DFT results

With HSE06 hybrid DFT, we obtain for Co4Y2Si3P [#99] (AFM stacking of FM (101) layers) (remark: doubtful: a missing or small moment may come from starting with too little spin, or none) a mean density of states in a window of roughly ±0.2 eV centred on E_F of 0.237 states/eV per atom and a maximum spin magnetic moment on a single atom of 0.001 μB.

With PET-OMat-S+D3(BJ) (machine-learned potential), we obtain for In2Mg2S3Te2 [#164] a V/N of 25.6 Å^3/atom.

With DFT (PBEsol), we obtain for BaMgAg2Ta2O8 [P-3] (remark: without LO-TO splitting) a highest optical phonon frequency at Γ of 851 cm^-1.

With r2SCAN meta-GGA, we obtain for Cd2TaTi3C2 [#156] a mean density of states in a window of roughly ±0.2 eV centred on E_F of 0.574 states/eV per atom, a Hill-averaged shear modulus G_H of 77.36 GPa, a Young's modulus E in the Hill approximation of 193.7 GPa, a c11 of 263.2 GPa, a c12 of 48.36 GPa and a c13 of 80.52 GPa.

Calculations on Ta3Cr2Mo4 [P-3m1] (+0.75% uniaxial strain along [1-100]) with HSE06 hybrid DFT yield a mean density of states in a window of roughly ±0.2 eV centred on E_F of 0.471 states/eV per atom, a strain energy of 0.566 meV atom⁻¹ and a σ_uniaxial (tensile > 0) of 1.464 GPa.

Calculations on Fe2RuB3 [R32] with PET-OMat-S (machine-learned potential) yield a c44 of 180.9 GPa, a ν (Hill average) of 0.272, a longitudinal sound velocity v_l (polycrystalline) of 8.091 km/s, a speed of sound (shear waves, polycrystal) of 4.526 km/s and a Debye temperature from elastic wave velocities of 725.2 K.

Calculations on double perovskite Ba2MoNiO6 [Fm-3m] with r2SCAN meta-GGA (remark: not the ground state) yield a K_0 of 145 GPa.

Calculations on ordered Hf2TiSi0.5Ge1.5 [#38] (uniaxial [100] strain of -2.4%) with MACE-MPA-0 (machine-learned potential) yield a V/N of 17.5 Å^3/atom.

Calculations on Rh5Hf [#65] with DFT (PBEsol) yield a V/N of 14.4 Å^3/atom.

With r2SCAN meta-GGA, we obtain for Tl4CdP4Se [#160] a density of 6.743 g/cm^3, an average nearest-neighbor distance of 2.601 angstrom, a lattice parameter a of 4.282 angstrom, a unit-cell parameter c of 52.69 angstrom and a ⟨d⟩ from the Tl site to its 4 NNs of 2.623 angstrom.

With GAM, we obtain for PdMoTiHf [#99] ((001)-plane biaxial strain: +3.6%, cell clamped out of plane) a mean density of states in a window of roughly ±0.2 eV centred on E_F of 0.826 states/eV per atom, a mean Fermi speed of 3.413 10⁵ m/s, a strain energy of 43.06 meV atom⁻¹ and a mean in-plane stress σ_∥ (positive = tensile) of 11.03 GPa.

With DFT (PBEsol), we obtain for AgYO3 [#167] a ΔE_f of -1.74 eV atom⁻¹.

Calculations on Ba2Sc2O5 [Pbam] (at 8 GPa) with r2SCAN meta-GGA yield a median photon energy of the optical transitions of 8.967 eV.

With LAK, we obtain for Cd3PtGa3Ge2 [P-62m] (at 9 GPa) a V/N of 18.1 Å^3/atom.

With DFT-LDA, we obtain for InCoMn [#107] a net magnetization of 1.43 Bohr magnetons per atom.

Calculations on Zn3NaKO4 [#8] (biaxially strained by +0.75% in the (001) plane) with DFT (PBEsol) yield an effective mass of electrons of 0.25 m_e.

With PET-OMat-S (machine-learned potential), we obtain for InCu3AuAg [#156] a c44 of 20.66 GPa, a ν (Hill average) of 0.419, a longitudinal sound velocity v_l (polycrystalline) of 3.541 km/s, a speed of sound (shear waves, polycrystal) of 1.322 km/s and a Debye temperature from elastic wave velocities of 179.5 K.

With DFT (PBEsol), we obtain for V4Pd4AgAu3 [C2] (-1% biaxial strain in the (001) plane) a net magnetization of 0.00 Bohr magnetons per atom.

With HSE06 hybrid DFT, we obtain for FeAcKH6 [#156] a ΔE_f of -0.33 eV atom⁻¹.

Calculations on Cd2SnCaO4 [#1] with DFT (PBEsol) yield a ΔE_f of -1.56 eV atom⁻¹.

Calculations on MoTa2Ti [#216] with r2SCAN meta-GGA yield a ΔE_f of 0.01 eV atom⁻¹.

Calculations on Pt8Nb3Hf [#71] with LAK yield a mean density of states in a window of roughly ±0.4 eV centred on E_F of 0.347 states/eV per atom.

With PET-OMAD-S (machine-learned potential), we obtain for Nb9Ta2 [#12] (uniaxial [001] strain of +3%) a strain energy of 2.348 meV atom⁻¹ and a σ_uniaxial (tensile > 0) of 1.451 GPa.

Calculations on C16H11ClO [#1] with r2SCAN+D3(BJ) yield a hole effective mass (harmonic mean over directions) of 2.615 m_e.

With HSE06+D3, we obtain for C18H8O4 [P21/c] a ⟨d⟩ from the O site to its 2 NNs of 1.368 angstrom.

With r2SCAN+rVV10, we obtain for WMo2O8 [P-3m1] a calculated energy band gap of 0.00 eV.

Calculations on Mg6Te5Se [#12] with HSE06 hybrid DFT yield a K_0 of 53 GPa.

Calculations on lanthanum oxyorthosilicate [#15] (biaxially strained by -1.5% in the (001) plane) with r2SCAN meta-GGA yield a low-frequency dielectric constant of 14.1.

With PET-OMAD-S+D3(BJ) (machine-learned potential), we obtain for C9H11ClN2O [#2] (external pressure of 0.5 GPa) a V/N of 9.1 Å^3/atom. In the lab, C9H11ClN2O (P-1) at ambient pressure shows a volume of 10.41 Å³/atom (293 K, diffraction).

With MACE-MPA-0 (machine-learned potential), we obtain for Pt5PdB2 [#71] a V/N of 13.8 Å^3/atom.

Calculations on Pt3TiSiGe [#187] with MACE-MPA-0 (machine-learned potential) yield a c11 of -307.0 GPa, a c12 of 763.0 GPa, a c13 of 145.5 GPa, a c33 of 301.3 GPa and a c44 of -8.72 GPa.

Calculations on AlGaSrSe4 [#125] with HSE06 hybrid DFT yield a lattice parameter a of 7.806 angstrom, a unit-cell parameter c of 6.230 angstrom, a density of 4.377 g/cm^3 and an average nearest-neighbor distance of 2.524 angstrom.